Computed values

With PET-OMat-S+D3(BJ) (machine-learned potential), we obtain for a sheet of In3GaTe2Se2 in Cm (1 layer) a formation energy of -0.31 eV per atom.
Calculations on an isolated sheet of monoclinic ReWS4 in Pm, No. 6 (layer count 1) with PBE+D3(BJ) yield a formation energy of -0.56 eV per atom.
Calculations on tetragonal Sr2TiSnO6 in P4/mmm, No. 123 with DFT (PBE) yield a formation energy of -2.64 eV per atom.
Calculations on hexagonal ScCdSn in P-62m, No. 189 with SevenNet-0 (machine-learned potential) yield a formation energy of -0.39 eV per atom.
Calculations on Hf3ZrO8 in P1 with r²SCAN+D3(BJ)-ATM yield a formation energy of -3.80 eV per atom.
With RPBE, we obtain for monoclinic ordered Na0.5Li0.5Ta0.5Nb0.5O3 in C2, No. 5 (remark: doubtful: it includes the strain energy of another functional's geometry) a formation energy of -2.47 eV per atom.
With DFT (PBE), we obtain for rhombohedral CdSiAs2 in R3m, No. 160 (remark: doubtful: it includes the strain energy of another functional's geometry) a formation energy of 0.04 eV per atom. In experiments on CdSiAs2 (I-42d), the formation enthalpy is -74.5 kJ/mol.
Calculations on rhombohedral BiSbSeTe2 in R3m, No. 160 with PBE+D3(BJ) yield a formation energy of -0.20 eV per atom.
Calculations on orthorhombic ZrSnS4 in Imma, No. 74 with optB88-vdW (remark: doubtful: it includes the strain energy of another functional's geometry) yield a formation energy of -1.03 eV per atom.
Calculations on orthorhombic AgTlSe in Pnma, No. 62 with r²SCAN+SOC (remark: doubtful: it includes the strain energy of another functional's geometry) yield a formation energy of -0.27 eV per atom. When it is measured, the formation enthalpy is -74.3 kJ/mol (298 K, EMF).
Calculations on orthorhombic ordered Pb3Cd0.5Hg0.5SeTe3 in Imm2, No. 44 with r2SCAN meta-GGA (remark: doubtful: it includes the strain energy of another functional's geometry) yield a formation energy of -0.46 eV per atom.
With DFT (PBEsol), we obtain for rhombohedral Tl3VSeS3 in R3m, No. 160 a formation energy of -0.57 eV per atom.
Calculations on trigonal MgCd2O3 in P3m1, No. 156 with DFT (PBEsol) yield a formation energy of -1.54 eV per atom.
With DFT (PBEsol), we obtain for HfCoB in P-62m a formation energy of -0.73 eV per atom.
With DFT (PBEsol), we obtain for B19 WIr a formation energy of -0.32 eV per atom.
Calculations on an isolated sheet of trigonal ZrTe2 in P-3m1, No. 164 (layer count 1) with DFT (PBE) (remark: doubtful: it includes the strain energy of another functional's geometry) yield a formation energy of -0.87 eV per atom.
With revPBE, we obtain for trigonal ScCu2InO4 in P-3m1, No. 164 (remark: doubtful: it includes the strain energy of another functional's geometry) a formation energy of -1.70 eV per atom.
Calculations on tetragonal Zr2HfNbO8 in I-42m, No. 121 with DFT (PBE) yield a formation energy of -3.16 eV per atom.
With DFT (PBE), we obtain for cubic ordered Sn0.375Ge0.625 in P-43m, No. 215 (remark: doubtful: it includes the strain energy of another functional's geometry) a formation energy of 0.05 eV per atom.
Calculations on triclinic YScGeSiO7 in P1, No. 1 with DFT (PBEsol) yield a formation energy of -2.99 eV per atom.
Calculations on MgO with PBE+D3 yield a formation energy of -2.79 eV per atom. In experiments on MgO (Fm-3m), the formation enthalpy is -143.84 kcal/mol (fcc, 298 K).
Calculations on rhombohedral ordered Sn0.375Ge0.125Si0.5C in R3m, No. 160 with DFT (PBEsol) yield a formation energy of 0.33 eV per atom.
With DFT (PBE), we obtain for tetragonal ordered NbZr0.5Ti0.5O4 in I-42m, No. 121 a formation energy of -2.79 eV per atom.
Calculations on monoclinic Pb9Cd3Se4S2Te6 in C2/m, No. 12 with PET-OMAD-S (machine-learned potential) yield a formation energy of -0.42 eV per atom.
With SevenNet-l3i5 (machine-learned potential), we obtain for monoclinic Hf2Pt5NiSi8 in Pm, No. 6 a formation energy of -0.61 eV per atom.
With DFT (PBE), we obtain for trigonal InBNP in P3m1, No. 156 a formation energy of -0.11 eV per atom.
Calculations on CoCu in P-6m2 with DFT (PBE) yield a formation energy of 0.15 eV per atom.
Calculations on ZnRh2O4 in Fd-3m with DFT (PBE) (remark: doubtful) yield a formation energy of -0.95 eV per atom.
With DFT (PBEsol), we obtain for monoclinic WSeTe in Pm, No. 6 (remark: doubtful: it includes the strain energy of another functional's geometry) a formation energy of -0.32 eV per atom.
With r2SCAN meta-GGA, we obtain for Ta3V3B4 in P2/m a formation energy of -0.70 eV per atom.
Calculations on tetragonal ordered KAl0.5In0.5Te2 in I-42m, No. 121 with r2SCAN meta-GGA (remark: doubtful: it includes the strain energy of another functional's geometry) yield a formation energy of -0.92 eV per atom.
With DFT (PBE), we obtain for tetragonal ZrGa3 in I4/mmm, No. 139 a formation energy of -0.49 eV per atom.